GGA-PBE predicts that InGaAlSb3 (P3m1) has a heat of formation of -0.13 eV per atom.

GGA-PBE predicts that Zn4InAlO7 (P63/mmc, No. 194) has a theoretical density of 5.507 g cm⁻³, a mean nearest-neighbor separation of 1.978 angstrom, a lattice parameter a of 3.288 angstrom, a unit cell dimension c of 33.20 angstrom and an average nearest-neighbor distance at the 5-coordinate Al site of 1.899 angstrom. As measured, Zn4InAlO7 (P63/mmc) has a = 3.277, c = 32.72 Å ((1,4)-type).

GGA-PBE gives BaFe2PSb (I4mm, No. 107) (cell parameters taken from BaFe2PAs) a DOS near E_F (about ±0.2 eV) of 0.639 states/eV per atom.

HSE06@PBE gives GeSi2O6 (C222) (+1% biaxial strain in the (001) plane) a computed smallest valence-to-conduction band gap at the same k-point of 6.775 eV.

PET-OMat-S (machine-learned potential) predicts that BaFe2ZrO6 (P4/mmm) has a compression modulus of 147 GPa.

rev-vdW-DF2 predicts that TaCl2I2 (Immm, No. 71) (+4.5% [010]/[100] shear strain) has an E_strained − E_unstrained of 1.721 meV/atom and a shear stress τ of 0.372 GPa.

GGA-PBEsol gives TiNb5W2C4 (Pm, No. 6) (uniaxial strain ∥ [001]: +1.6%, transverse dimensions constant) a mean nearest-neighbor separation of 2.141 angstrom, a minimum distance from Nb to its nearest neighbors of 2.157 angstrom and a longest Nb bond length in the first coordination shell of 2.234 angstrom.

r2SCAN+D3(BJ) gives Ta3Hf4TiSi8 (Pmm2, No. 25) a heat of formation of -0.40 eV per atom.

PBE+D3(BJ) predicts that AgAuS (Cmcm, No. 63) has a compression modulus of 44 GPa.

MACE-MPA-0 (machine-learned potential) predicts that ordered Mg0.25Zn0.75O (P3m1, No. 156) has a heat of formation of -1.87 eV per atom.

GGA-PBEsol predicts that ordered CdS0.8Se0.2 (R3m, No. 160) (under biaxial strain of +1.6% in the (10-10) plane, other dimensions fixed) has a mean nearest-neighbor separation of 2.562 angstrom, a minimum distance from Se to its nearest neighbors of 2.624 angstrom and a longest Se bond length in the first coordination shell of 2.665 angstrom.

vdW-DF2 predicts that Na2FeO3 (Cmc21, No. 36) has a highest spin moment of any atom of 2.773 μ_B.

SevenNet-l3i5 (machine-learned potential) predicts that Mn2Fe2PdNi11 (Amm2, No. 38) (+2% (100) biaxial strain) has an E_strained − E_unstrained of 4.832 meV/atom and a direction-averaged in-plane stress σ_ip (positive for tension) of 3.241 GPa.

GGA-PBEsol predicts that anatase (TiO2) (-2% (100) biaxial strain) has a computed smallest valence-to-conduction band gap at the same k-point of 2.454 eV. As measured, unstrained TiO2 (anatase, I41/amd) has a smallest direct gap of 3.5 eV.

PBEsol+D3 predicts that PbGeO3 (Pm-3m, No. 221) (uniaxial strain ∥ [001]: -2%) has a volume per atom of 11.2 Å3/atom. Experimentally, unstrained PbGeO3 (R-3) has a volume of 17.08 Å³/atom (293 K, diffraction).

GGA-PBE predicts that TiTaMoAl9 (Fmm2, No. 42) has a DOS near E_F (about ±0.4 eV) of 0.261 states/eV per atom.

WC predicts that MgGa2P2 (R-3m, No. 166) (cell parameters taken from MgGa2As2) (remark: without LO-TO splitting) has a maximum zone-center phonon frequency (no LO-TO splitting) of 283 cm^-1.

PW91 gives B1 LaTe a DOS near E_F (about ±0.2 eV) of 0.742 states/eV per atom and a mean Fermi speed of 6.010 10⁵ m/s.

MACE-MPA-0 (machine-learned potential) predicts that Hf4CdAlC2 (P-6m2, No. 187) has a volume per atom of 17.1 Å3/atom.

GGA-PBEsol predicts that Fe2Sn (Cmmm, No. 65) has a volume per atom of 14.0 Å3/atom. Experimentally, Fe2Sn (P63/mmc) has a volume of 13.45 Å³/atom (diffraction).

GW (G0W0@PBE) predicts that Al2AsSb (P3m1) (-3% biaxial strain in the (0001) plane) has a computed smallest valence-to-conduction band gap at the same k-point of 1.049 eV.

r2SCAN+D3(BJ) gives moncheite (PtTe2) (uniaxial strain ∥ [0001]: +3%) a volume per atom of 25.3 Å3/atom. In experiments on unstrained PtTe2 (P-3m1), the volume is 24.43 Å³/atom (diffraction).

GGA-PBE predicts that a two-dimensional crystal of PbO (uniaxially strained in-plane by +2.4%, normal to a shortest lattice vector) has a directional harmonic mean hole mass ⟨1/m_h*⟩⁻¹ of 2.764 mₑ, an E_strained − E_unstrained of 0.493 meV/atom and an in-plane uniaxial stress (+ tensile, − compressive) of 0.314 N/m.

DFT-LDA predicts that Ta2O5 (Pmm2, No. 25) has a heat of formation of -3.25 eV per atom. As measured, Ta2O5 (phase not stated) has a formation enthalpy of -2099.6 kJ/mol, or -3.1087 eV/atom.